Relaxed structures from a DFT study of Co on Zr's site in HfZrO4 (Cmmm)

They can include metastable forms and reference structures, such as a clean host or a free molecule. Learned potentials proposed many of the starting structures, and made any amorphous part.

A periodic cell (CoHf12O48Zr11, charge -1, net moment 4 μB), relaxed in DD-RSH-CAM with forces of up to 0.21 eV/Å left:
72
Lattice="6.855 -6.8707 0 -6.855 -6.8707 0 0 0 -9.7154" pbc="T T T"
Hf -3.428 -10.255 -9.696
O -4.762 -6.873 -9.707
Hf -0.05 -6.871 -9.695
Hf -3.427 -3.489 -9.697
O -2.138 -6.871 -9.631
O -0.012 -12.409 -8.105
Zr 0.001 -10.308 -8.097
O -3.427 -8.96 -8.1
O 3.429 -8.994 -8.1
O 0.015 -8.206 -8.095
Co -3.426 -6.873 -8.1
Zr 3.429 -6.872 -8.097
O 0.015 -5.537 -8.095
O -3.424 -4.783 -8.099
O 3.429 -4.751 -8.1
Zr 0.002 -3.436 -8.099
O -0.012 -1.335 -8.104
O -4.714 -6.873 -6.569
Hf -3.425 -10.256 -6.503
O -1.323 -10.303 -6.476
O 1.33 -10.313 -6.479
Hf -6.801 -6.872 -6.503
O -2.09 -6.871 -6.493
Hf -0.044 -6.872 -6.482
O 2.097 -6.872 -6.481
O 4.774 -6.872 -6.482
Hf -3.424 -3.489 -6.501
O -1.322 -3.44 -6.476
O 1.329 -3.432 -6.479
O 0.026 -12.418 -4.872
Zr 0.006 -10.307 -4.864
O -3.432 -8.978 -4.856
O 3.431 -8.984 -4.864
O -0.002 -8.203 -4.857
Zr -3.406 -6.872 -4.912
Zr 3.43 -6.872 -4.875
O -0.003 -5.541 -4.857
O -3.431 -4.767 -4.855
O 3.431 -4.759 -4.865
Zr 0.006 -3.437 -4.863
O 0.026 -1.326 -4.872
O -1.326 -10.317 -3.246
O 1.329 -10.298 -3.239
Hf 3.429 -10.292 -3.243
Hf -6.832 -6.872 -3.246
O -4.753 -6.872 -3.241
O -2.099 -6.872 -3.242
Hf -0.019 -6.872 -3.24
O 2.095 -6.872 -3.24
O 4.763 -6.872 -3.245
Hf 3.429 -3.452 -3.243
O -1.326 -3.427 -3.245
O 1.329 -3.447 -3.238
O 0.005 -12.413 -1.627
Zr -0.003 -10.308 -1.623
O -3.42 -8.979 -1.628
O 3.427 -8.985 -1.619
O -0.022 -8.195 -1.612
Zr -3.446 -6.872 -1.572
Zr 3.429 -6.872 -1.612
O -0.022 -5.548 -1.612
O -3.42 -4.766 -1.629
O 3.428 -4.758 -1.619
Zr -0.003 -3.436 -1.622
O 0.005 -1.331 -1.627
O -1.324 -10.302 -0.004
O 1.324 -10.311 -0.007
Hf -6.808 -6.873 -0.001
O 2.087 -6.872 -0.001
O 4.758 -6.872 -0.002
O -1.325 -3.442 -0.004
O 1.325 -3.433 -0.008

A periodic cell (CoHf12O48Zr11, charge +1, net moment 4 μB), relaxed in DD-RSH-CAM with forces of up to 0.11 eV/Å left:
72
Lattice="6.855 -6.8707 0 -6.855 -6.8707 0 0 0 -9.7154" pbc="T T T"
Hf -3.428 -10.267 -9.697
Hf -6.801 -6.872 -9.686
O 4.794 -6.872 -9.703
Hf -3.428 -3.478 -9.696
O -4.69 -6.872 -9.608
O -2.08 -6.873 -9.635
O -0.012 -12.419 -8.071
Zr 0.002 -10.307 -8.1
O 3.429 -8.988 -8.1
O -3.426 -8.935 -8.099
O 0.016 -8.195 -8.129
Co -3.436 -6.874 -8.088
Zr 3.427 -6.872 -8.101
O 0.015 -5.549 -8.129
O -3.427 -4.808 -8.099
O 3.429 -4.755 -8.1
Zr 0.002 -3.437 -8.1
O -0.013 -1.325 -8.071
O -4.765 -6.873 -6.582
O -2.163 -6.872 -6.588
Hf -3.424 -10.268 -6.502
O -1.326 -10.304 -6.478
O 1.329 -10.306 -6.48
Hf -0.051 -6.872 -6.515
O 2.063 -6.872 -6.495
O 4.699 -6.872 -6.463
Hf 6.687 -6.872 -6.477
Hf -3.424 -3.477 -6.502
O -1.326 -3.44 -6.478
O 1.329 -3.438 -6.481
O 0.011 -12.421 -4.885
Zr 0.008 -10.298 -4.864
O 3.416 -8.987 -4.858
O -3.436 -8.943 -4.876
O -0.051 -8.181 -4.865
Zr 3.332 -6.872 -4.855
O -0.051 -5.563 -4.865
O -3.436 -4.801 -4.876
O 3.416 -4.756 -4.858
Zr 0.008 -3.445 -4.865
O 0.011 -1.323 -4.885
Zr -3.235 -6.872 -4.827
O -4.745 -6.872 -3.296
O 4.764 -6.872 -3.272
Hf 6.852 -6.872 -3.26
O -1.328 -10.312 -3.245
O 1.331 -10.303 -3.239
Hf 3.429 -10.293 -3.242
O -2.105 -6.872 -3.187
Hf 0.008 -6.872 -3.224
O 2.095 -6.872 -3.212
Hf 3.429 -3.451 -3.242
O -1.328 -3.432 -3.245
O 1.331 -3.441 -3.239
Zr -3.614 -6.872 -1.65
O 0.054 -12.434 -1.62
Zr -0.005 -10.316 -1.62
O 3.442 -8.988 -1.626
O -3.416 -8.944 -1.607
O -0.005 -8.195 -1.601
Zr 3.527 -6.872 -1.628
O -0.005 -5.549 -1.601
O -3.416 -4.8 -1.607
O 3.443 -4.756 -1.625
Zr -0.005 -3.428 -1.619
O 0.054 -1.31 -1.62
O -1.326 -10.308 -0.004
O 1.329 -10.311 -0.006
Hf 0.166 -6.872 -0.009
O 2.158 -6.872 -0.022
O -1.326 -3.436 -0.004
O 1.329 -3.433 -0.006

A periodic cell (CoHf12O48Zr11, charge +3), relaxed in DD-RSH-CAM with forces of up to 0.40 eV/Å left:
72
Lattice="6.855 -6.8707 0 -6.855 -6.8707 0 0 0 -9.7154" pbc="T T T"
O -1.372 -10.268 -9.696
O 1.329 -10.275 -9.707
Hf 3.429 -10.293 -9.681
Hf 0.17 -6.932 -9.69
O 2.131 -6.87 -9.714
Hf 6.67 -6.932 -9.693
O -1.326 -3.409 -9.707
O 1.376 -3.393 -9.693
O -4.47 -7.169 -9.371
O -2.342 -7.119 -9.413
O -3.385 -8.019 -9.071
O 0.028 -12.433 -8.146
Zr 0.011 -10.316 -8.084
O 3.429 -8.959 -8.064
O 0.028 -8.202 -8.071
O -0.017 -5.559 -8.141
O 3.427 -4.671 -8.126
Zr -0.006 -3.443 -8.084
O -0.034 -1.329 -8.074
Zr 3.427 -6.896 -8.039
O -3.432 -4.712 -8.047
Co -3.415 -6.483 -7.859
O -4.701 -6.753 -6.552
O -2.137 -6.739 -6.55
O -1.372 -10.302 -6.496
O 1.32 -10.303 -6.457
Hf -6.813 -6.843 -6.484
Hf -0.029 -6.842 -6.478
O 2.106 -6.828 -6.468
O 4.755 -6.827 -6.471
O -1.317 -3.434 -6.457
O 1.375 -3.427 -6.495
Hf -3.425 -3.437 -6.428
Hf 3.429 -3.675 -6.332
Zr -3.425 -6.883 -4.973
O -3.423 -9.015 -4.927
O -0.053 -8.176 -4.864
O 0.052 -1.304 -4.865
O -0.001 -12.409 -4.847
Zr -0.001 -10.291 -4.845
O 3.431 -9.006 -4.806
Zr 3.438 -6.965 -4.847
O 0.005 -5.536 -4.845
O -3.425 -4.785 -4.834
O 3.428 -4.83 -4.793
Zr 0.002 -3.418 -4.846
Hf -3.428 -10.249 -3.257
O -4.737 -6.88 -3.272
O -2.117 -6.879 -3.262
Hf -0.009 -13.73 -3.238
O -1.336 -10.325 -3.224
O 1.328 -10.31 -3.221
Hf 0.013 -6.861 -3.237
O 2.095 -6.909 -3.231
O 4.764 -6.909 -3.225
Hf -3.427 -3.5 -3.217
O 1.337 -3.452 -3.225
O -1.325 -3.438 -3.219
Zr -3.429 -6.874 -1.816
O -3.429 -8.98 -1.671
Zr 3.42 -6.965 -1.672
O 3.427 -4.806 -1.674
O 0.076 -12.45 -1.555
Zr 0.006 -10.318 -1.61
O 3.428 -9.016 -1.606
O -0.037 -8.197 -1.6
O -0.072 -5.579 -1.556
Zr 0.001 -3.447 -1.609
O 0.041 -1.325 -1.599
O -3.429 -4.839 -1.544
Hf 3.429 -3.598 -0.162
O 4.719 -6.866 -0.003

A periodic cell (CoHf12O48Zr11, charge +3, net moment 4 μB), relaxed in DD-RSH-CAM with forces of up to 0.18 eV/Å left:
72
Lattice="6.855 -6.8707 0 -6.855 -6.8707 0 0 0 -9.7154" pbc="T T T"
O -1.364 -10.275 -9.694
O 1.337 -10.276 -9.709
Hf 0.162 -6.945 -9.685
Hf 6.682 -6.945 -9.686
O -1.333 -3.405 -9.709
O 1.372 -3.403 -9.694
O -4.484 -7.175 -9.458
O -2.32 -7.142 -9.484
O -3.386 -7.989 -9.06
O 0.044 -12.447 -8.134
Zr 0.012 -10.332 -8.086
O 3.429 -8.923 -8.081
O 0.045 -8.22 -8.073
O -0.035 -5.575 -8.131
O -3.428 -4.657 -8.084
O 3.429 -4.648 -8.12
Zr -0.005 -3.462 -8.086
O -0.044 -1.349 -8.076
Zr 3.423 -6.857 -8.042
Co -3.426 -6.378 -7.817
O -1.367 -10.302 -6.493
O 1.33 -10.303 -6.463
Hf -6.826 -6.876 -6.471
O -4.742 -6.855 -6.51
O -2.109 -6.856 -6.512
Hf -0.026 -6.875 -6.469
O 2.111 -6.83 -6.465
O 4.746 -6.83 -6.469
O -1.327 -3.432 -6.465
O 1.371 -3.428 -6.492
Hf 3.429 -10.224 -6.424
Hf 3.43 -3.651 -6.326
Zr -3.425 -6.898 -4.957
O -3.425 -9.019 -4.903
O -3.425 -4.774 -4.879
O 0.001 -12.421 -4.85
Zr 0.003 -10.307 -4.845
O 3.43 -8.99 -4.798
O -0.018 -8.195 -4.845
Zr 3.432 -6.937 -4.842
O -0.002 -5.549 -4.849
O 3.43 -4.816 -4.798
Zr -0.002 -3.437 -4.845
O 0.017 -1.324 -4.846
O -4.741 -6.877 -3.264
O -2.114 -6.877 -3.26
Hf -3.425 -10.251 -3.245
O -1.33 -10.333 -3.223
O 1.333 -10.337 -3.223
Hf 0.012 -6.867 -3.231
O 2.094 -6.879 -3.227
O 4.761 -6.879 -3.223
Hf 6.844 -6.866 -3.232
Hf -3.425 -3.519 -3.233
O -1.328 -3.465 -3.221
O 1.334 -3.461 -3.224
Zr -3.429 -6.865 -1.804
O -3.427 -8.978 -1.667
Zr 3.422 -6.938 -1.671
O 3.428 -4.792 -1.657
Zr 0.009 -10.328 -1.61
O 3.428 -8.995 -1.644
O -0.016 -8.209 -1.604
O -3.428 -4.818 -1.55
Zr -0.003 -3.457 -1.608
O 0.024 -1.337 -1.601
O 0.087 -12.458 -1.546
O -0.081 -5.586 -1.548
Hf 3.432 -3.57 -0.155
Hf 3.43 -10.219 -0.011
O 2.127 -6.862 0
O 4.725 -6.86 -0.001

A periodic cell (CoHf12O48Zr11, net moment 5 μB), relaxed in DD-RSH-CAM with forces of up to 0.15 eV/Å left:
72
Lattice="6.855 -6.8707 0 -6.855 -6.8707 0 0 0 -9.7154" pbc="T T T"
Hf -3.426 -10.259 -9.708
Hf -6.829 -6.872 -9.703
Hf -0.024 -6.872 -9.702
Hf -3.426 -3.486 -9.708
O -4.702 -6.872 -9.597
O -2.151 -6.872 -9.596
O -0.023 -12.412 -8.1
Zr 0.002 -10.307 -8.1
O 3.429 -9.013 -8.1
O -3.426 -8.887 -8.1
O 0.026 -8.203 -8.099
Co -3.426 -6.874 -8.099
Zr 3.429 -6.872 -8.1
O 0.026 -5.541 -8.099
O -3.426 -4.856 -8.099
O 3.429 -4.73 -8.1
Zr 0.002 -3.437 -8.1
O -0.023 -1.332 -8.1
O -4.701 -6.872 -6.603
O -2.15 -6.872 -6.602
Hf -3.426 -10.259 -6.491
O -1.328 -10.297 -6.48
O 1.331 -10.318 -6.48
Hf -6.828 -6.872 -6.498
Hf -0.023 -6.872 -6.497
O 2.092 -6.872 -6.483
O 4.767 -6.872 -6.483
Hf -3.426 -3.486 -6.492
O -1.328 -3.447 -6.48
O 1.331 -3.426 -6.48
O 0.036 -12.42 -4.87
Zr 0.002 -10.308 -4.864
O -3.426 -8.968 -4.857
O 3.43 -8.992 -4.873
O -0.032 -8.195 -4.87
Zr -3.426 -6.872 -4.901
Zr 3.429 -6.872 -4.867
O -0.032 -5.549 -4.87
O -3.426 -4.776 -4.857
O 3.429 -4.752 -4.873
Zr 0.002 -3.436 -4.864
O 0.036 -1.323 -4.869
O -1.327 -10.322 -3.242
O 1.33 -10.293 -3.242
Hf 3.429 -10.291 -3.242
Hf -6.837 -6.872 -3.242
O -4.738 -6.872 -3.241
O -2.114 -6.872 -3.243
Hf -0.015 -6.872 -3.242
O 2.095 -6.872 -3.242
O 4.764 -6.872 -3.242
O 1.33 -3.451 -3.242
Hf 3.429 -3.453 -3.242
O -1.327 -3.422 -3.242
O 0.036 -12.42 -1.614
Zr 0.002 -10.307 -1.62
O -3.426 -8.968 -1.627
O 3.429 -8.992 -1.611
O -0.033 -8.194 -1.615
Zr -3.425 -6.872 -1.582
Zr 3.429 -6.872 -1.617
O -0.033 -5.55 -1.614
O -3.426 -4.776 -1.627
O 3.429 -4.752 -1.611
Zr 0.001 -3.437 -1.62
O 0.035 -1.324 -1.615
O -1.328 -10.297 -0.004
O 1.331 -10.318 -0.004
O 2.091 -6.872 -0.001
O 4.766 -6.872 -0.001
O -1.328 -3.447 -0.004
O 1.331 -3.426 -0.004

A periodic cell (CoHf12O48Zr11, net moment 5 μB), relaxed in DD-RSH-CAM with forces of up to 0.14 eV/Å left:
72
Lattice="6.855 -6.8707 0 -6.855 -6.8707 0 0 0 -9.7154" pbc="T T T"
Hf -3.43 -10.274 -9.694
Hf -6.804 -6.872 -9.695
O 2.155 -6.872 -9.711
Hf -3.43 -3.47 -9.693
O -4.7 -6.872 -9.632
O -2.098 -6.872 -9.61
O -0.015 -12.413 -8.094
Zr -0.002 -10.315 -8.098
O 3.442 -8.991 -8.094
O -3.425 -8.948 -8.112
O 0.014 -8.198 -8.122
Co -3.495 -6.873 -8.061
Zr 3.504 -6.872 -8.071
O 0.014 -5.546 -8.122
O -3.425 -4.795 -8.112
O 3.442 -4.753 -8.094
Zr -0.002 -3.429 -8.098
O -0.015 -1.331 -8.094
O -2.146 -6.872 -6.592
Hf -3.425 -10.253 -6.5
O -1.323 -10.292 -6.478
O 1.327 -10.311 -6.478
Hf -6.812 -6.872 -6.477
O -4.76 -6.872 -6.504
Hf -0.052 -6.872 -6.505
O 2.086 -6.872 -6.504
O 4.761 -6.872 -6.454
Hf -3.425 -3.491 -6.5
O -1.323 -3.452 -6.478
O 1.327 -3.433 -6.479
Zr -3.408 -6.872 -4.952
O 0.004 -12.413 -4.857
Zr 0.002 -10.308 -4.862
O -3.418 -8.973 -4.853
O 3.418 -8.988 -4.863
O -0.034 -8.19 -4.87
Zr 3.374 -6.872 -4.874
O -0.034 -5.554 -4.87
O -3.418 -4.771 -4.853
O 3.418 -4.756 -4.863
Zr 0.002 -3.436 -4.862
O 0.004 -1.331 -4.857
O -4.776 -6.872 -3.279
O 4.751 -6.872 -3.257
Hf 6.826 -6.872 -3.252
O -1.325 -10.312 -3.236
O 1.332 -10.297 -3.238
Hf 3.433 -10.289 -3.245
O -2.131 -6.872 -3.233
Hf -0.042 -6.872 -3.239
O 2.08 -6.872 -3.227
Hf 3.433 -3.455 -3.244
O -1.325 -3.432 -3.236
O 1.332 -3.447 -3.238
Zr -3.571 -6.872 -1.692
O 0.041 -12.424 -1.618
Zr 0 -10.313 -1.618
O -3.413 -8.953 -1.609
O 3.435 -8.984 -1.62
O -0.018 -8.193 -1.602
Zr 3.474 -6.872 -1.636
O -0.018 -5.551 -1.602
O -3.413 -4.791 -1.609
O 3.435 -4.76 -1.62
Zr 0 -3.431 -1.618
O 0.04 -1.32 -1.618
O -1.327 -10.304 -0.006
O 1.327 -10.304 -0.004
Hf 0.165 -6.872 -0.001
O 4.79 -6.872 -0.009
O -1.327 -3.44 -0.006
O 1.327 -3.44 -0.004
